Calculated properties

Task: estimate the r2SCAN meta-GGA result for Nb2VW (space group P4/mmm).
Answer: DOS(E_F) (with SOC) 0.83 per eV per atom and spin-orbit-corrected cohesive energy E_coh 6.23 eV/atom

Q: What does r2SCAN meta-GGA give for Ca₃Al₂N₄ (space group C2/m)?
A: The atomic volume is 14.0 Å^3/atom.
In the lab, Ca3Al2N4 (C2/c) shows a volume of 13.42 Å³/atom (293 K, diffraction).

Q: What does r2SCAN+U shifted to the HSE06 gap give for Ag₃Mn(PO₄)₂ (space group P1̄)?
A: The n(0) is 1.98, the high-frequency relative permittivity is 3.92, the real refractive index (589 nm) is 2.06, the zero-frequency electronic birefringence Δn(0) is 0.131, the optical anisotropy Δn (589 nm) is 0.188 and the direct-transition absorption onset at α = 1 × 10⁴ cm⁻¹ is 2.74 eV.

Task: estimate the r2SCAN+rVV10 result for C₁₃H₂₀Br₂O₅ (space group P1).
Answer: energy spacing of the two uppermost valence bands 0.25 eV

Task: estimate the r2SCAN meta-GGA result for La₂CoNiSi₄ (space group Amm2).
Answer: density of states at the Fermi level 0.44 per eV per atom

Q: What does r2SCAN+rVV10 give for Cs₂PaPu₂Se₆ (space group C2/m)?
A: The hole mass along the a-axis is 20 m_0.

Q: What does r2SCAN meta-GGA give for Ca₃MgSn (space group Cmcm)?
A: The DOS(E_F) (with SOC) is 0.45 per eV per atom.

Q: What does r2SCAN+rVV10 give for C₁₀H₁₀N₂O₄ (space group P1̄)?
A: The per-atom electron population of the occupied C(2p) states is 2.5, the DOS-weighted average of E − E_VBM over occupied C 2p states is -5.02 eV, the per-atom electron population of the occupied H(1s) states is 0.6, the DOS-weighted average of E − E_VBM over occupied H 1s states is -4.86 eV, the per-atom electron population of the occupied O(2p) states is 4.2 and the DOS-weighted average of E − E_VBM over occupied O 2p states is -4.14 eV.

Q: What does r2SCAN+rVV10 shifted to the HSE06 gap give for LiPb2Br4Cl (space group C2/m)?
A: The n(0) is 2.26, the high-frequency relative permittivity is 5.12, the real refractive index (589 nm) is 2.37, the zero-frequency electronic birefringence Δn(0) is 0.044, the optical anisotropy Δn (589 nm) is 0.050 and the Abbe number V_d is 17.

Task: estimate the r2SCAN+rVV10 result for La₂GeSb₄ (space group P4̄m2).
Answer: DOS(E_F) (with SOC) 0.33 per eV per atom

Q: What does r2SCAN meta-GGA give for ZrFeZn (space group Imma)?
A: The plasma energy is 3.86 eV, the r.m.s. Fermi speed is 3.64 ×10⁵ m/s, the resistivity–mean free path product (ρλ) is 13.0 ×10⁻¹⁶ Ω m², the minimum plasma frequency is 3.48 eV, the maximum Drude plasma frequency is 4.14 eV and the resistivity × MFP along the best axis is 11.8 ×10⁻¹⁶ Ω m².

Q: What does r2SCAN+U give for Tl₂Ra₂Ca₂Cu₃O₁₀ (space group Imm2)?
A: The net spin moment is 0.00 μB/atom.